According to PBE+D3(BJ), trigonal Nb2W2S7Se in P3m1 (+3% [1-100] uniaxial strain, lateral dimensions fixed) has a mean distance to the nearest neighbour of 2.450 Å, a shortest distance from Se to its first shell of neighbours of 2.578 Å and a longest distance from Se to its first shell of neighbours of 2.593 Å.
According to PET-OMat-S (machine-learned potential), orthorhombic Fe6CoPd in Amm2 (remark: without LO-TO splitting) has a top optical phonon of 295 cm⁻¹.
According to rSCAN, monoclinic WGeSi in Cm (+3% [010] uniaxial strain, lateral dimensions fixed) has a density of states within about 0.2 eV of the Fermi level of 0.114 states/eV per atom.
At the PBE level, HfSi2O6 in C222 (remark: doubtful: it includes the strain energy of another functional's geometry) shows an energy of formation of -2.98 eV per atom.
According to PBE, rhombohedral AgHfS2 in R3m has a density of 7.484 g/cm³, a mean distance to the nearest neighbour of 2.626 Å, a lattice constant a of 3.578 Å, a lattice constant c of 21.04 Å and a mean distance from the Hf site to its 6 nearest neighbours of 2.579 Å.
According to PBEsol, kyawthuite (BiSbO4) in C2/c (+2% biaxial strain in the (001) plane) has a longest distance from Bi to its first shell of neighbours of 2.314 Å and a strain normal to the (001) plane of -2.158 %.
At the SevenNet-l3i5 (machine-learned potential) level, trigonal Fe3Co10Pt in P3m1 shows a bulk modulus of 83 GPa.
According to PET-OMat-S (machine-learned potential), TaMo in Cmmm (+1.5% biaxial strain in the (100) plane) has a volume of 17.2 Å³ per atom.
According to PBE, rhombohedral GaAl4P5 in R3m has an energy of formation of -0.59 eV per atom.
At the PBEsol level, NaCl-type InSb (uniaxial strain ε = +0.5% along [111]) shows an energy relative to the unstrained cell of -0.032 meV/atom and a uniaxial stress, positive in tension of 0.011 GPa.
According to PET-OMat-S (machine-learned potential), hexagonal Ti6AlBSb in P-6 has a bulk modulus of 121 GPa.
At the PBE level, ZrTaC2 in P4/mmm (+1.6% biaxial strain in the (001) plane, other dimensions held) shows a mean distance to the nearest neighbour of 2.281 Å, a shortest distance from Ta to its first shell of neighbours of 2.281 Å and a longest distance from Ta to its first shell of neighbours of 2.331 Å.
According to PBEsol, 2H-SiC in P63mc ((11-20)-plane biaxial strain: -1%) (remark: without LO-TO splitting) has a top optical phonon of 847 cm⁻¹. In experiments on unstrained SiC (3C (zinc blende), F-43m), the highest zone-centre phonon is 797.5 cm⁻¹ (292 K, FTIR reflectance).
According to B3LYP, trigonal Cd4S3Se in P3m1 has a theoretical band gap of 1.88 eV.
According to PBEsol, La2RuCuSb4 in P-4m2 has a density of states within about 0.2 eV of the Fermi level of 0.736 states/eV per atom and a largest spin moment on one atom of 0.000 μB.
At the r²SCAN+D3(BJ) level, S in P3221 (+3% uniaxial strain along [1-100]) shows a theoretical smallest direct gap of 2.349 eV.
According to vdW-DF-C09, trigonal SbNbBi2Cl2 in P3m1 (remark: doubtful: it includes the strain energy of another functional's geometry) has an energy of formation of -0.50 eV per atom.
At the PBEsol level, an ultrathin sheet of ZrSe2 shows a theoretical smallest direct gap of 1.056 eV.
According to PBE, D019 Fe3Sn in P63/mmc (spins ferromagnetic) has a net moment of 1.73 μB per atom. When Fe3Sn (P63/mmc) is measured, the saturation moment per atom is 1.7 μB (single crystal, 2 K, SQUID magnetometry).
According to PBEsol, RuMoN in P4/nmm has a theoretical band gap of 0.00 eV.
At the PBEsol level, rhombohedral Zr2Rh4AlSb in R-3m ((0001)-plane biaxial strain: -2%) shows a volume of 16.0 Å³ per atom.
According to rVV10, orthorhombic WMoSe2Te2 in Imm2 (uniaxial strain ε = +3% along [001]) has a theoretical smallest direct gap of 0.874 eV.
According to PBEsol, orthorhombic SrCuPt in Imma has a density of states within about 0.2 eV of the Fermi level of 0.262 states/eV per atom.
At the PET-OMat-S (machine-learned potential) level, tetragonal EuPd2Ge2 in P4/nmm (remark: without LO-TO splitting) shows a top optical phonon of 214 cm⁻¹.